Computed values

DFT-r2SCAN run on La2MgHfO6 [P21/c] (remark: without LO-TO splitting) finished: ω_max(Γ) = 693 cm⁻¹
r2SCAN+U run on TaFeMn2O6 [R3] (remark: without LO-TO splitting) finished: ω_max(Γ) = 780 cm⁻¹
r2SCAN+U run on beta1-potassium hexafluorouranate(IV) (remark: without LO-TO splitting) finished: ω_max(Γ) = 456 cm⁻¹
r2SCAN+U run on beta-BiFeO3 [Pnma] (remark: has imaginary modes; without LO-TO splitting) finished: ω_max(Γ) = 616 cm⁻¹ [expt.: BiFeO3 (rhombohedral R3c): highest zone-centre phonon 525 cm⁻¹ (bulk sample, E mode, Raman spectroscopy)]
DFT-r2SCAN run on ZrHfSi2O8 [I-4m2] (remark: without LO-TO splitting) finished: ω_max(Γ) = 1018 cm⁻¹ [expt.: ZrHfSi2O8 (alloy, I41/amd): highest zone-centre phonon 1014 cm⁻¹ (Raman spectroscopy)]
DFT-r2SCAN run on Nd3NS3 [Pnma] (remark: without LO-TO splitting) finished: ω_max(Γ) = 568 cm⁻¹
DFT-r2SCAN run on AuAg2F3 [C2/m] (remark: has imaginary modes; without LO-TO splitting) finished: ω_max(Γ) = 374 cm⁻¹
DFT-r2SCAN run on Ga6Ti10N [P-31m] (remark: without LO-TO splitting) finished: ω_max(Γ) = 475 cm⁻¹
r2SCAN+U run on SnGeVO6 [P42nm] (remark: without LO-TO splitting) finished: ω_max(Γ) = 815 cm⁻¹
DFT-r2SCAN run on YF3 [Cmcm] (remark: without LO-TO splitting) finished: ω_max(Γ) = 466 cm⁻¹ [expt.: YF3 (Pnma): highest zone-centre phonon 514 cm⁻¹ (295 K, polarized Raman)]
r2SCAN+rVV10 run on BaPtS6 [P-1] (remark: has imaginary modes; without LO-TO splitting) finished: ω_max(Γ) = 503 cm⁻¹
DFT-r2SCAN run on AuCuSeS3 [P21/m] (remark: without LO-TO splitting) finished: ω_max(Γ) = 442 cm⁻¹
DFT-r2SCAN run on SnAuCu [I4/mmm] (remark: without LO-TO splitting) finished: ω_max(Γ) = 172 cm⁻¹
DFT-r2SCAN run on VNaTeO5 [P21/c] (remark: without LO-TO splitting) finished: ω_max(Γ) = 965 cm⁻¹
r2SCAN+U run on La2CoRuO6 [P21/c] (remark: without LO-TO splitting) finished: ω_max(Γ) = 660 cm⁻¹
DFT-r2SCAN run on Al2SnO7B2 [R32] (remark: without LO-TO splitting) finished: ω_max(Γ) = 1277 cm⁻¹
DFT-r2SCAN run on InAlWO6 [P-31c] (remark: without LO-TO splitting) finished: ω_max(Γ) = 828 cm⁻¹
r2SCAN+rVV10 run on CuSbS3 [R-3] (remark: without LO-TO splitting) finished: ω_max(Γ) = 341 cm⁻¹
r2SCAN+U run on VCaO3 [P-1] (remark: has imaginary modes; without LO-TO splitting) finished: ω_max(Γ) = 708 cm⁻¹
r2SCAN+rVV10 run on Sn2CaF6 [P-1] (remark: without LO-TO splitting) finished: ω_max(Γ) = 504 cm⁻¹
r2SCAN+U+rVV10 run on α-FeC2O4·2H2O (remark: without LO-TO splitting) finished: ω_max(Γ) = 3435 cm⁻¹
r2SCAN+rVV10 run on BaGeAs2 [I-42d] (remark: without LO-TO splitting) finished: ω_max(Γ) = 268 cm⁻¹
DFT-r2SCAN run on clinopyroxene magnesium metagermanate (remark: without LO-TO splitting) finished: ω_max(Γ) = 858 cm⁻¹ [expt.: highest zone-centre phonon 859 cm⁻¹ (powder, micro-Raman spectroscopy)]
DFT-r2SCAN run on Ta12O29 [C2/m] (remark: without LO-TO splitting) finished: ω_max(Γ) = 1027 cm⁻¹